InAlS3 (R3m)
functional: hybrid DFT (HSE06)
total magnetic moment per atom: 0.0 Bohr magnetons per atom

AgCuI2 (P-3m1, no. 164)
functional: HSE06+D3
calculated E_gap: 2.6 eV

SrNiSi(100) surface (Pnma, no. 62), spin-paired calculation
functional: DFT (r2SCAN)
surface formation energy: 0.9 J m-2

delafossite CuGaO2 (R-3m)
functional: r2SCAN+rVV10
volume per atom: 11 Å³/atom
lab value: volume = 11.32 Å³/atom (diffraction)

PdS6Cl2 (P21/c, no. 14)
functional: hybrid DFT (HSE06)
calculated Eg (direct): 2.99 eV

CsScInF7 (Pmma, no. 51)
functional: hybrid DFT (HSE06)
calculated E_gap: 6.6 eV

InZrF7 (P21, no. 4)
functional: r2SCAN+rVV10, averaged at 300 K
average effective mass of holes: 41.31 m_e

SiH(iPr)2(NMe2), 200 °C
functional: our DFT code (PBE-D3)
transition-structure energy on the oxide substrate: 0.08 eV
ΔE of reaction on oxide: -0.67 eV

Ca5Pd2Ge (I4/mcm, no. 140)
functional: DFT (r2SCAN)
E_form: -0.6 eV/atom

PbLu3V4O16 (I-42m, no. 121)
functional: DFT (r2SCAN)
total magnetic moment per atom: 0.0 Bohr magnetons per atom

NbAsSeS (R-3m, no. 166)
functional: DFT (r2SCAN)
remark: the magnetic order is undecided
max. atomic moment: 0.46 μB
μ0M: 0.10 T
magnitude of the spin polarization at the Fermi level: 68 %
min(E_non-FM) − EFM: 0.0 meV per magnetic atom

ReIr2 (I4/mmm)
functional: DFT-PBE
volume per atom: 15 Å³/atom

TaAsS2 (R-3m, no. 166)
functional: r2SCAN+rVV10
remark: the magnetic order is undecided
total magnetic moment per atom: 0.2 Bohr magnetons per atom

as-grown Si:Ga (Ga concentration 10^19.3 cm⁻³, growth at 950 °C)
functional: HSE (25% exact exchange in Si, 33% in Ge) defect energies with mass action
common logarithm of the number of holes per cubic centimeter: 19.30
common logarithm of the solubility per cubic centimeter: 19.61
dopant supersaturation: -0.144 eV

Sr2SnP2 (Pnma, no. 62)
functional: hybrid DFT (HSE06)
calculated Eg (direct): 1.39 eV

Cs4CdZnO4 (P21212, no. 18)
functional: a learned potential, on a structure that the potential relaxed and DFT didn't
equilibrium volume V0 from ML force field relaxation only (no DFT relaxation): 22.32 Å³/atom
energy of formation ΔEf from a machine-learned interatomic potential at the geometry optimized with that potential rather than DFT: -1.386 eV/atom
MLIP energy above competing phases (MLIP-relaxed structure, no DFT relaxation): 24 meV per atom

Ag2HgO2 (P43212, no. 96)
functional: DFT (r2SCAN)
E_form: -0.3 eV/atom

Pt/Re/Ru(0001) surface strained by −0.2% and held at 190 °C
functional: VASP (RPBE)
normalized first moment of the d-projected DOS: -2.75 eV
E_exch with layer 2 (minimum): 1.08 eV
adsorption energy of CO: -0.889 eV
metal–CO stretching wavenumber at the top site: 445 cm-1
C-O stretch freq. (CO, top site): 2069 cm-1

Ra2BaZrO5 (P4mm, no. 99)
functional: DFT (r2SCAN)
E_form: -3.1 eV/atom

Ra2YTaO6 (Fm-3m, no. 225), ion: Cu, by: interstitial, directions: 1
functional: r2SCAN (on a learned potential's structures, which DFT didn't relax again where its forces were small, with any size correction from that potential's own relaxations)
Em(Cu_i): 1.09 eV

TlLaThN2 (I4mm, no. 107)
functional: DFT (r2SCAN)
max. atomic moment: 0.23 μB
μ0M: 0.00 T
magnitude of the spin polarization at the Fermi level: 0.0 %
min(E_non-FM) − EFM: -12 meV per magnetic atom

TmGaO3 (P63cm)
functional: DFT (r2SCAN)
remark: 4f moments left out
total magnetic moment per atom: 0.0 Bohr magnetons per atom

Ac2O2(SO4) (C2/c, no. 15)
functional: hybrid DFT (HSE06)
calculated Eg (direct): 6.54 eV

PaRu3(110) surface (Pm-3m, no. 221)
functional: DFT-PBE
surface formation energy: 2.1 J m-2

V4Cr8B16H (Cmm2, no. 35), spin-paired calculation
functional: DFT (r2SCAN)
E_form: -0.5 eV/atom

Pt3In7 (Im-3m, no. 229)
functional: DFT-PBE
density: 10.40 g/cm^3
E_hull (compound itself excluded from the hull): 2 meV per atom
cohesive energy of the solid: 3.70 eV/atom
density of states at the Fermi level: 0.22 per eV per atom

L12 YIn3
functional: DFT-PBE
E_form: -0.4 eV/atom

InP containing 10^18.4 Mg atoms/cm³, grown at 735 °C and anion richness 1 (0 = anion-poor, 1 = anion-rich)
functional: our DFT code (r2SCAN)
remark: in holes, at the solubility limit
log10 doping limit (cm⁻³): 17.20

Ni2Ir2Pt (I4/mmm, no. 139)
functional: DFT (r2SCAN)
density: 17.71 g/cm^3
E_hull (compound itself excluded from the hull): 38 meV per atom
cohesive energy of the solid: 5.87 eV/atom
density of states at the Fermi level: 1.09 per eV per atom

LaBi2 (Pnnm, no. 58), spin-paired calculation
functional: DFT (r2SCAN)
volume per atom: 33 Å³/atom

Zr2Rh2Pb (P4/mbm), (110) surface
functional: PET-MAD, on structures that it relaxed and DFT didn't
remark: on the Zr side of (110), with the saddle 1.12 eV below the gas
N2 dissociation barrier starting from the gas-phase molecule, with energies and relaxed structures from a machine-learned interatomic potential: 0.00 eV

NV⁻ in diamond with side Ge+Ge+Ge at (+2, +2, +2)% strain
functional: VASP (PBE, k-mesh)
zero-phonon line (ZPL): 1.752 eV
Huang-Rhys coupling constant S: 6.00